DFT results

* Cs2HgSe2 (space group Pbam): PBE+D3 volume 40.7 Å³ per atom [experimental value: volume 39.83 Å³/atom (100 K, diffraction)]